Calculations on Sr2PdAl3 (P63/mmc) with DFT (r2SCAN) yield a volume per atom of 22.5 Å³/atom.
With DFT (r2SCAN), we obtain for MnTi5N6 (No. 12) a volume per atom of 9.6 Å³/atom.
With DFT (r2SCAN), we obtain for Tl (No. 229) a volume per atom of 30.1 Å³/atom. Measurements on it find a volume of 29.25 Å³/atom (diffraction).
Calculations on Sr2Pt2Bi (No. 15) with r²SCAN+rVV10 yield a volume per atom of 25.4 Å³/atom.
Calculations on C7H10N6O8 (C2/c) with r²SCAN+rVV10 yield a volume per atom of 8.7 Å³/atom.
Calculations on Ca2Pd3CuAs4 (P-4m2) with DFT (r2SCAN) yield a volume per atom of 18.8 Å³/atom.
With r²SCAN+rVV10, we obtain for Sn4SI6 (No. 12) a volume per atom of 35.8 Å³/atom. Measurements on it find a volume of 35.67 Å³/atom (diffraction).
With DFT (r2SCAN), we obtain for LiCu2O2 (No. 62) a volume per atom of 10.0 Å³/atom.
Calculations on Rb2NpBr4F2 (No. 12) with r²SCAN+rVV10 yield a volume per atom of 29.7 Å³/atom.
Calculations on Y3PtAu2 (No. 123) with DFT (r2SCAN) yield a volume per atom of 22.4 Å³/atom.
Calculations on Na3SnSi3O9F (No. 12) with DFT (r2SCAN) yield a volume per atom of 13.2 Å³/atom. As measured, it has a volume of 13.11 Å³/atom (273 K, diffraction).
With DFT (r2SCAN), we obtain for CaPt5P2 (Immm) a volume per atom of 16.6 Å³/atom.
With DFT (r2SCAN), we obtain for Nd3Zn11 (No. 71) a volume per atom of 18.4 Å³/atom.
With DFT (r2SCAN), we obtain for Rh4ZnIn3 (P4/mmm) a volume per atom of 15.6 Å³/atom.
With DFT (r2SCAN), we obtain for Ni2PtAu (No. 129) a volume per atom of 13.6 Å³/atom.
With DFT (r2SCAN), we obtain for Y3Rh9Sn3P2 (No. 189) a volume per atom of 16.8 Å³/atom.
Calculations on Li2MnPaSe4 (No. 119) with DFT (r2SCAN) yield a volume per atom of 22.4 Å³/atom.
With DFT (r2SCAN), we obtain for Cs2TeOF4 (No. 63) a volume per atom of 21.9 Å³/atom. In the lab, it shows a volume of 21.96 Å³/atom (diffraction).
With DFT (r2SCAN), we obtain for Ca8LaPt6 (No. 148) a volume per atom of 25.5 Å³/atom.
With DFT (r2SCAN), we obtain for YSc2B6 (No. 191) a volume per atom of 10.8 Å³/atom.
With DFT (r2SCAN), we obtain for Y3Ni4Si4 (No. 71) a volume per atom of 16.5 Å³/atom.
Calculations on CsKPtF6 (No. 163) with DFT (r2SCAN) yield a volume per atom of 22.2 Å³/atom.
With DFT (r2SCAN), we obtain for V13Ga3 (No. 38) a volume per atom of 13.8 Å³/atom.
Calculations on PdAsS (No. 60) with r²SCAN+rVV10 yield a volume per atom of 19.7 Å³/atom. Experiment gives PdAsS (P213) a volume of 17.56 Å³/atom (diffraction).
With DFT (r2SCAN), we obtain for Pd3AgTe (No. 11) a volume per atom of 17.2 Å³/atom.
With r²SCAN+rVV10, we obtain for Ni5Ga2Te4 (No. 164) a volume per atom of 17.6 Å³/atom.
Calculations on LaIn2AlSe6 (No. 15) with r²SCAN+rVV10 yield a volume per atom of 28.3 Å³/atom.
Calculations on BiTiSe2 (No. 15) with DFT (r2SCAN) yield a volume per atom of 24.9 Å³/atom.
Calculations on WSe2 (No. 12) with r²SCAN+rVV10 yield a volume per atom of 21.5 Å³/atom. Experiment gives WSe2 (P63/mmc) a volume of 20.15 Å³/atom (diffraction).
Calculations on Ra2MnZn2As2O2 (No. 139) with DFT (r2SCAN) yield a volume per atom of 20.4 Å³/atom.
With DFT (r2SCAN), we obtain for YZnGe2 (I4/mmm) a volume per atom of 19.4 Å³/atom.
With DFT (r2SCAN), we obtain for PuRuSi (No. 62) a volume per atom of 17.8 Å³/atom.